Simulation summary

crystal & space group & system & theory & computed E$_{gap}$ [eV] & measured \\
\hline
Zr$_4$Co$_7$Ge$_6$ & Im$\bar{3}$m & +1% [001] uniaxial strain & DFT-PBE & 0.00 & - \\
CsBSe$_3$ & P2$_1$/c & uniaxial ε_[010] = -3%, ε$_⊥$ = 0 & DFT-PBEsol & 1.58 & - \\
TiO$_2$ & P3$_2$21 & - & r2SCANh & 4.81 & TiO2 (anatase, I41/amd): band gap 3.2 eV \\
CdZn$_5$S$_6$ & P3m1 & +3% (0001) biaxial strain & DFT-r2SCAN & 2.22 & - \\
Li$_2$HfWO$_6$ & R3 & - & HSEsol & 4.36 & - \\
L10 PdZn & P4/mmm & +2% uniaxial strain along [100], other dimensions held & PW91 & 0.00 & - \\
Gd$_2$CuO$_4$ & I4/mmm & -1.5% [001] uniaxial strain & DFT-PBEsol & 0.00 & unstrained Gd2CuO4 (I4/mmm): optical gap 1.36 eV \\
Na4BrCl3 & Pm-3m & +3% biaxial strain in the (001) plane & HSE06@PBE & 5.94 & - \\
ZrGe2SiO8 & C2 & +1.5% biaxial strain in the (001) plane & HSE06@PBE & 6.29 & - \\
ordered GaTe0.25Se0.25S0.5 & P3m1 & under biaxial strain of +1.5% in the (0001) plane, other dimensions fixed & HSE06@PBE & 0.93 & - \\
SnTe & P$\bar{6}$m2 & - & DFT-r2SCAN & 0.00 & SnTe (phase not stated): band gap 0.3 eV (8e+20 carriers per cm³, 4.2 K, p-type, tunnelling) \\
zinc-blende ZnS & F$\bar{4}$3m & - & DFT-PBEsol & 2.07 & band gap 3.85 eV (zincblende, 19 K, measured value quoted from literature) \\
Na$_4$CaCS & P$\bar{6}$m2 & +1.5% [11$\bar{2}$0]/[0001] shear strain & PBEsol+D3 & 0.00 & - \\
ordered Ga$_{0.25}$Al$_{0.75}$N & Pm & +1.5% (001) biaxial strain & DFT-PBEsol & 3.29 & Ga0.25Al0.75N (alloy, wurtzite, P63mc): band gap 5.25 eV (film, 300 K, deep-UV photoluminescence) \\
In4Se3S & P3m1 & - & r2SCAN+D4 & 0.81 & - \\
γ-Li$_3$AsO$_4$ & - & - & HSE06@PBE & 6.03 & - \\